* hexagonal LaBr3 (P63/m): r²SCAN+D4 length of lattice vector a 8.008 Å, c-axis length 4.512 Å [experimental value: a = 7.971, c = 4.522 Å]
* tetragonal TlSe (I4/mcm): GGA-PBE P-wave velocity 2.06 km s⁻¹, transverse sound velocity 1.08 km s⁻¹, Debye temperature 112 K [experimental value: Debye temperature 180 K (tetragonal)]
* Co₂Al₅ (P6₃/mmc): GGA-PBE magnetic moment per atom 0.00 μ_B/atom
* Ni₃TeO₆ (R3): HSEsol (remark: in its own antiferromagnetic order) magnetic moment per atom 0.00 μ_B/atom
* orthorhombic LaFeO₃ (Pnma): PBE+D3 formation energy -2.47 eV atom⁻¹ [experimental value: formation enthalpy -1374 kJ/mol (298 K)]
* stibnite Sb₂S₃: r²SCAN0 (remark: the highest of several in any direction) zone-center LO phonon frequency 376 1/cm
* ErPt₂ Laves phase: r²SCAN0 length of lattice vector a 7.557 Å [experimental value: a = 7.575 Å (diffraction)]
* ZnCr2Se4 (Fd-3m): HSE formation energy -0.90 eV atom⁻¹
* NaCaB5O6(OH)6·5H2O (P-1): r²SCAN+D3 volume 8.2 Å³ per atom [experimental value: volume 8.61 Å³/atom (diffraction)]
* orthorhombic YFeO₃: HSE06+D3 calculated direct band gap 3.63 eV [experimental value: band gap 2.6 eV]
* KY(TeO3)2 (Pnma), on the r2SCAN structure: an optimally tuned hybrid with spin-orbit coupling calculated direct band gap 5.23 eV
* chalcopyrite ZnGeAs₂: r²SCAN0 calculated band-gap energy 1.97 eV [experimental value: band gap 1.15 eV (chalcopyrite, 300 K)]
* C15 TaV2 (Fd-3m): DFT-LDA volume 14.2 Å³ per atom [experimental value: volume 15.29 Å³/atom (diffraction)]
* delta-TiH₂ (Fm3̄m): rev-vdW-DF2 magnetic moment per atom 0.00 μ_B/atom
* orthorhombic Fe₇C₃ (Pnma): PBE+D3 formation energy 0.02 eV atom⁻¹
* Na₇Co₂O₆ (C2/c): vdW-DF-cx volume 14.4 Å³ per atom [experimental value: volume 14.47 Å³/atom (diffraction)]
* RhAs₃ (Im3̄): r²SCANh G_iso 88.9 GPa, isotropic modulus of elasticity E 218 GPa, polycrystalline Poisson's ratio ν 0.228, second-order elastic constant C11 261 GPa, second-order elastic constant C12 70.1 GPa, second-order elastic constant C13 70.1 GPa
* Bi-I: HSEsol, Reuss's bound, as under hydrostatic pressure bulk modulus K 36 GPa [experimental value: bulk modulus 31.5 GPa (298 K, isothermal)]
* cubic perovskite EuTiO₃: BEEF-vdW local spin moment on Eu 6.70 Bohr magnetons
* sylvanite (AgAuTe₄): revTPSS (remark: the same as without the splitting, since it is a metal in revTPSS) highest Γ-point phonon frequency including LO-TO splitting 170 1/cm
* A15 Cr₃Ga: HSE06+D3 (remark: in its own antiferromagnetic order) magnetic moment per atom 0.00 μ_B/atom
* iron pyrite (FeS₂): HSEsol magnetic moment per atom 0.00 μ_B/atom
* hexagonal ErSi₂: r²SCAN+D3 length of lattice vector a 4.034 Å, c-axis length 3.866 Å [experimental value: a = 3.799, c = 4.09 Å (hexagonal, AlB2 type, Si-deficient, also given as ErSi1.7)]
* L21 Pd₂ZrAl: MACE-MPA-0 (a learned potential that was trained on PBE), at its own relaxed structure and not DFT's volume 17.0 Å³ per atom